First-principles data

formula & symmetry & system & theory & remark & result & experimental value \\
\hline
hexagonal GaInO$_3$ & P6$_3$/mmc, #194 & -1.5% isotropic strain within the (11$\bar{2}$0) plane & WC & - & computed direct gap E$_g$,dir 2.016 eV & unstrained GaInO3 (β-Ga2O3 type, C2/m): band gap 3.3 eV (approximate) \\
AsNbO4 & Pmn21 & -1.2% uniaxial strain along [001] & HSE06@PBE & - & computed direct gap E$_g$,dir 4.086 eV & - \\
caesium hexafluoroarsenate & R$\bar{3}$, #148 & - & CHGNet 0.3.0 (machine-learned potential) & - & volume per atom 19 Å3/atom & - \\
Al$_2$CuPt & P4/mmm, #123 & - & PBEsol & - & K$_0$ 167 GPa & - \\
ordered In$_{0.8}$Al$_{0.2}$P & Cm, #8 & - & PBEsol & - & d$_{min}$(P–first shell) 2.369 angstrom; first-shell P bond distance (max.) 2.555 angstrom & - \\
InAlPAs & P3m1 & - & LDA & without LO-TO splitting & highest-frequency Γ mode without LO–TO splitting 416 cm⁻¹ & - \\
Sn$_2$AlNi$_6$ & P$\bar{6}$2m, #189 & - & PBE & - & volumetric mass density 8.368 g cm⁻³; mean distance to the closest neighbouring atom 2.458 angstrom; unit-cell edge length a 6.942 angstrom; length of lattice vector c 2.931 angstrom; average distance from the Al site to its 9 nearest neighbors 2.428 angstrom & - \\
Li2TaVO6 & R3 & - & PW91 & doubtful: it includes the strain energy of another functional's geometry & formation energy per atom -2.5 eV atom⁻¹ & - \\
kesterite ZnAg$_2$SiSe$_4$ & - & +2% [100] uniaxial strain & PBE & - & computed direct gap E$_g$,dir 0.753 eV & - \\
Na2TaNbO6 & Amm2 & +2.4% uniaxial strain along [010] & HSE06@PBE & - & computed bandgap 4.2 eV & - \\
Co$_8$Nb$_3$Ti & P$\bar{4}$m2, #115 & - & PBE+rVV10L & doubtful: it includes the strain energy of another functional's geometry & formation energy per atom -0.2 eV atom⁻¹ & - \\
VTiN$_2$ & P$\bar{6}$m2, #187 & at 4 GPa & r²SCAN+rVV10 & - & computed bandgap 0.0 eV & - \\
Al2AsP & R3m & +1% biaxial strain in the (11-20) plane & PBEsol & - & computed direct gap E$_g$,dir 2.025 eV & - \\
Cu$_2$CaGe$_2$ & I4/mmm, #139 & - & PBEsol & - & volumetric mass density 6.122 g cm⁻³; mean distance to the closest neighbouring atom 2.564 angstrom; unit-cell edge length a 4.095 angstrom; length of lattice vector c 10.11 angstrom; average distance from the Ca site to its 16 nearest neighbors 3.201 angstrom & a = 4.14, c = 10.23 Å \\
manganese monoselenide & P6$_3$/mmc, #194 & +0.5% isotropic strain within the (10$\bar{1}$0) plane & rSCAN & - & net magnetic moment μ 0.0 μ_B/atom & - \\
CrNiCl6 & R3 & - & rev-vdW-DF2 & not the ground state & volume per atom 21 Å3/atom & - \\
GaIn$_2$BAs$_4$ & I$\bar{4}$, #82 & +2% isotropic strain within the (100) plane & HSE06@PBE & - & computed bandgap 0.8 eV & - \\
Hf2Ti2VSi3 & Pm & -0.75% biaxial strain in the (010) plane & PET-OMat-S (machine-learned potential) & - & volume per atom 16 Å3/atom & - \\
ordered NaTa$_{0.5}$Nb$_{0.5}$N$_2$ & C2/m, #12 & - & PBE & - & unit-cell edge length a 11.54 angstrom; lattice constant b 3.136 angstrom; length of lattice vector c 5.432 angstrom; volumetric mass density 6.432 g cm⁻³; mean distance to the closest neighbouring atom 2.216 angstrom; lattice angle β of the conventional cell 99.02 deg & - \\
Cu$_5$Ni$_4$Pt & P4/mmm, #123 & - & PBEsol & doubtful & mean density of states in a window of roughly ±0.2 eV centred on E$_F$ 1.105 states/eV per atom; spin polarisation of the electronic states near the Fermi level -50.19 % & - \\
TaSbO$_5$ & Pm, #6 & -1.6% isotropic strain within the (100) plane & LDA & - & first-shell Sb bond distance (max.) 2.066 angstrom; lattice strain perpendicular to the (100) planes 1.333 % & - \\
B3 magnesium telluride & - & - & HSE06 & - & computed bandgap 3.2 eV & band gap 3.5 eV (quoted in the Experimental column of Table 1) \\
molybdenum(IV) selenide & - & nanosheet, -2% equibiaxial in-plane strain & MACE-MPA-0+D3(BJ) (machine-learned potential) & - & lowest zone-center optical phonon frequency (negative if imaginary) 158.8 cm⁻¹ & - \\
SC16 aluminium arsenide & - & - & PET-OMat-S (machine-learned potential) & - & volume per atom 22 Å3/atom & AlAs (F-43m): volume 22.67 Å³/atom (diffraction) \\